Calculated properties

* MgZn3STe3 [Amm2], uniaxially strained by +1% along [100]: DFT-HSE06 electron effective mass 0.16 m_0
* ScLiO2 [P63/mmc]: SCAN electron effective mass 0.60 m_0
* KLuTe2 [R-3m]: BEEF-vdW elastic Debye temperature θ_D 184.4 K
* CoPd3Ge2 [P3m1]: PET-OMat-S (machine-learned potential) (remark: without LO-TO splitting) highest phonon wavenumber at q = 0 (without LO–TO splitting) 253 cm^-1
* Ag2CuAl2 [I4/mmm]: DFT-r2SCAN N(E) within ~0.2 eV of E_F 0.270 states/eV per atom
* Ca5Bi2O2 [P4/mmm]: DFT-PBEsol Voigt–Reuss–Hill shear modulus 34.24 GPa, VRH-averaged elastic modulus E 85.01 GPa, elastic constant C11 89.78 GPa, elastic constant C12 54.09 GPa, elastic constant C13 25.31 GPa
* HfVCSi [R3m]: SevenNet-l3i5 (machine-learned potential) K_0 199 GPa
* PbHg3SSe3 [P3m1], under biaxial strain of -1.5% in the (0001) plane: DFT-HSE06 calculated E_gap 0.71 eV
* bismuth antimonate [Cmmm]: DFT-r2SCAN K_0 162 GPa
* URuGa5 [P4/mmm]: LDA (VWN) (remark: not the ground state) magnetic moment per atom 0.19 μB per atom
* Ni2Co5Cu [Cmmm], in the unit cell of Pt2Co5Cu: DFT-HSE06 calculated E_gap 0.00 eV
* Fe2Ir5Si [Pbam]: DFT-HSE06 (remark: not the ground state) N(E) within ~0.4 eV of E_F 0.294 states/eV per atom, DOS spin polarization near E_F 27.04 %, highest spin magnetic moment among all atomic sites 3.719 μ_B
* Cu3BiTe4 [I-42m]: MACE-MPA-0 (machine-learned potential) softest optical mode frequency at q = 0 (negative if unstable) 41.39 cm^-1
* BaSrTe2 [P4/mmm]: RPA@r2SCAN formation energy -2.04 eV per atom
* RuCo2NiGe4 [Pm]: DFT-PBEsol magnetic moment per atom 0.11 μB per atom
* Ni2Cu [P-3m1], under biaxial strain of +1.5% in the (0001) plane: DFT (LDA) N(E) within ~0.2 eV of E_F 1.369 states/eV per atom, average electron speed at the Fermi level 2.417 10⁵ m/s, DOS spin polarization near E_F -65.75 %, highest spin magnetic moment among all atomic sites 0.438 μ_B, orbital moment of the most magnetic element 0.038 μ_B, strain energy 6.106 meV/atom
* GaAlN2 [P3m1], P3m1 ordered phase, 12% dissimilar pairs: PET-OMAD-S (machine-learned potential) energy relative to the P3m1 ordering with 25% unlike pairs -0.113 meV/atom
* C6H8N2 [P21/c]: DD-r2SCANH calculated minimum direct band gap 6.340 eV
* LuMn6Se8 [Fm-3m]: DFT-r2SCAN (remark: not the ground state) N(E) within ~0.4 eV of E_F 0.234 states/eV per atom, DOS spin polarization near E_F 36.42 %, highest spin magnetic moment among all atomic sites 4.471 μ_B
* Ba2In2O5 [Ima2], -1% biaxial strain in the (001) plane: PET-OMat-S (machine-learned potential) strain energy 2.007 meV/atom, mean in-plane stress σ_∥ (positive = tensile) -1.789 GPa
* Ag5BiO5 [C2/m]: DFT-PBEsol formation energy -0.29 eV per atom
* B2 InY [Pm-3m]: DFT-PBEsol ρ_calc 6.686 g/cc, mean NN distance 3.203 Å, lattice parameter a 3.699 Å, ⟨d⟩ from the In site to its 8 NNs 3.203 Å; vs experiment: a = 3.806 Å (CsCl type, 298 K)
* NbMoAl6 [Cmmm]: DFT-r2SCAN N(E) within ~0.4 eV of E_F 0.331 states/eV per atom
* Rb3KIn4P4H4 [R3m]: DFT-HSE06 formation energy -0.35 eV per atom
* NaCl-type potassium bromide, uniaxially strained by -1.5% along [111]: PET-MAD-S 1.6+D3(BJ) (machine-learned potential) volume per atom 34.9 Å3/atom; vs experiment: unstrained KBr (Fm-3m): volume = 35.69 Å³/atom (diffraction)
* Ti2CoSi2 [P4/mbm]: DFT (LDA) formation energy -0.85 eV per atom
* Ni2PtAl5 [Imm2]: DFT-PBEsol volume per atom 13.3 Å3/atom
* Ca2Sc2O5 [P4/mmm]: rigid-ion Morse (force field) (remark: without LO-TO splitting) highest phonon wavenumber at q = 0 (without LO–TO splitting) 885 cm^-1
* C12H18Cd2Cl4N6Te2 [P-1]: rVV10 (remark: doubtful) directional harmonic mean hole mass ⟨1/m_h*⟩⁻¹ 1.454 m_0
* PtAgCu2 [P2/m]: EAM (force field) Voigt–Reuss–Hill shear modulus 42.49 GPa, VRH-averaged elastic modulus E 114.7 GPa, Poisson's ratio (Hill) 0.350, polycrystalline longitudinal sound velocity 3.750 km s⁻¹, shear sound speed (polycrystalline) 1.802 km s⁻¹, elastic Debye temperature θ_D 252.4 K
* TiZr3S4Se4 [P3m1]: HSE06+D3(BJ) calculated E_gap 0.23 eV
* Mn3Co4Al [Cmmm]: DFT-r2SCAN magnetic moment per atom 1.51 μB per atom